At the PET-OMAD-S (machine-learned potential) level, Cu2TiZr (space group Amm2, orthorhombic) shows a bulk modulus of 123 GPa. In the lab, Pt (Fm-3m) shows a bulk modulus of 277 GPa (equation of state from compression to 100 GPa). According to PBE, Pt (platinum) has a bulk modulus of 250 GPa. According to PET-OMat-S+D3(BJ) (machine-learned potential), In2SeS (space group Pnma, orthorhombic) has a bulk modulus of 29 GPa. At the r2SCAN level, Hf2ZnMgO6 (space group R3, rhombohedral) shows a bulk modulus of 166 GPa. At the PET-MAD-S 1.6 (machine-learned potential) level, Al2Ga2B3As7 (space group I-4m2, tetragonal) shows a bulk modulus of 87 GPa. Experiment gives Si (Fd-3m) a bulk modulus of 100 GPa (cubic). According to LDA, diamond cubic Si (space group Fd-3m) has a bulk modulus of 97 GPa. At the MACE-MPA-0 (machine-learned potential) level, NiIr2Ru (space group P3m1, trigonal) shows a bulk modulus of 312 GPa. According to PET-MAD-S 1.6 (machine-learned potential), WMoN2 (space group P63/mmc) has a bulk modulus of 306 GPa. At the rigid-ion Morse (force field) level, BaSr2Zn3O6 (space group C2) shows a bulk modulus of 79 GPa. At the PBE level, SiGe (space group Cm, monoclinic) shows a bulk modulus of 75 GPa. According to MACE-MPA-0 (machine-learned potential), CdHgSSe (space group P3m1) has a bulk modulus of 43 GPa. At the PBE level, TaMo (space group Pm-3m) shows a bulk modulus of 239 GPa. According to LDA, Sn3TiS8 (space group R-3m, rhombohedral) has a bulk modulus of 47 GPa. Experimentally, SnS2 (P-3m1) has a bulk modulus of 27.9 GPa. At the PBE+D3(BJ) level, 2H-SnS2 (space group P-3m1) shows a bulk modulus of 36 GPa. At the PET-OMat-S (machine-learned potential) level, MoWO6 (space group P4/mmm, tetragonal) shows a bulk modulus of 206 GPa. In experiments on NaF (Fm-3m), the bulk modulus is 46.5 GPa (rocksalt, 293 K). At the PBE+D4 level, rock-salt NaF (space group Fm-3m) shows a bulk modulus of 48 GPa.